Simulation summary

We ran PBEsol on InGaO3 II and found that its formation energy from the elements is -1.79 eV/atom. In the lab, CuAlCl4 (Pna21) shows a volume of 25.06 Å³/atom (293 K, diffraction). When cuprous aluminum tetrachloride (I-4) is calculated with HSE06, the volume per atom is 27.8 Å3/atom.